* RuIr in #187: DFT (PBEsol) electronic DOS in a window of about ±0.2 eV centered on the Fermi energy 0.862 states/eV per atom, mean Fermi velocity ⟨vF⟩ 5.624 10⁵ m/s
* alpha-NaVO₃, (001) surface, 11.1-Å-thick slab: DFT (LDA) theoretical smallest valence-to-conduction band gap at the same k-point 2.896 eV [experimental value: bulk NaVO3 (C2/c): band gap = 3.1 eV (powder, 295 K, diffuse reflectance)]
* NaC in I41/acd, (110) surface, 12.0 Å film: DFT (PBE) E_vac − E_VBM 4.91 eV
* MgZn₂O₃ in #8, Cu incorporated on the Mg sublattice (CuMg) (site 1 of 2), 1 in every 6 substituted: DFT (r2SCAN) (remark: doubtful: it includes the strain energy of another functional's geometry) energy of substitution 5.08 eV
* Na4Li2MnCl8 in I4/mmm: DFT (PBE) (remark: doubtful) harmonic mean of the directional hole effective masses 3.482 m_e
* NiCu₂ in #225, (110) surface, 5.6-Å-thick slab: r2SCAN+rVV10 work function φ 4.91 eV
* CaMgC₂N₄ in #12: DFT (PBEsol) a 9.831 Å, unit cell dimension b 3.447 Å, c-axis lattice parameter 6.022 Å
* CsSnI₂Br perovskite in #123: HSEsol (remark: doubtful: it includes the strain energy of another functional's geometry) energy relative to the composition-weighted average of CsSnI₃ and CsSnBr₃ in their Pm3̄m forms 1.206 meV atom⁻¹
* brookite TiO2 in Pbca, (010) surface, 4.6 Å film: PBEsol+U (remark: doubtful: it includes the strain energy of another functional's geometry) surface energy σ 1.11 J/m^2 [experimental value: TiO2 (brookite, Pbca): mean surface energy = 1 J/m² (calorimetry)]
* BN in #187, neutral missing N atom (VN) (site 1 of 2), 36-atom supercell, N-rich conditions: PET-OMat-S (machine-learned potential) (remark: doubtful: it includes the strain energy of another functional's geometry) E_form 7.29 eV
* ordered Ga₀.₈Al₀.₂P in #44: DFT (PBEsol) ΔEf -0.45 eV atom⁻¹
* HfSSe in #156, 2D sheet, 2 monolayers: DFT (LDA) theoretical smallest valence-to-conduction band gap at the same k-point 1.633 eV
* Ta2Nb3N5 in P-6m2, neutral Nb vacancy (site 2 of 2), 40-atom cell, from the pure elements: r2SCAN+D3(BJ)-ATM E_form 4.12 eV
* La₂AlGaO₆ in #148: DFT (PBE) (remark: doubtful) harmonic mean of the directional hole effective masses 1.652 m_e
* CoAg in #187, (112̄0) surface, 5.3-Å-thick slab: PET-OMat-S (machine-learned potential) surface energy σ 1.00 J/m^2
* LiSi₂N₃ in #36: DFT (PBE) (remark: doubtful: it includes the strain energy of another functional's geometry) ΔEf -1.17 eV atom⁻¹
* HfSiO₄ in #216, (110) surface, 5.9-Å-thick slab: DFT (LDA) E_vac − E_VBM 8.03 eV
* ZrSi₂, (001)-oriented slab, slab thickness of about 9 Å: DFT (PBEsol) work function φ 4.36 eV
* LiAg in #194, (101̄0) surface, 7.6-Å-thick slab: DFT (PBE) surface energy σ 0.65 J/m^2
* 1T-TiS2 in P-3m1, neutral S interstitial, under +1.5% of biaxial strain in the (0001) plane, 27-atom cell: vdW-DF-cx (remark: doubtful: the average over energy may be far from the value at the Fermi level itself, and can even change the other way) electronic DOS in a window of about ±0.4 eV centered on the Fermi energy 0.207 states/eV per atom
* LaSeBr in #62, (010) surface, 9.0-Å-thick slab: DFT (PBE) surface energy σ 0.11 J/m^2
* cubic ZrC: DFT (LDA) electronic DOS in a window of about ±0.4 eV centered on the Fermi energy 0.158 states/eV per atom
* Cd5SeTe4 in Cm: DFT (PBEsol) CBM effective mass 0.05 m_e
* Y₂Sc₃InN₆ in #12: DFT (r2SCAN) a 17.08 Å, unit cell dimension b 3.308 Å, c-axis lattice parameter 5.742 Å, density ρ 5.558 g/cm3, average nearest-neighbour interatomic distance 2.299 Å, lattice angle β of the conventional cell 109.6 °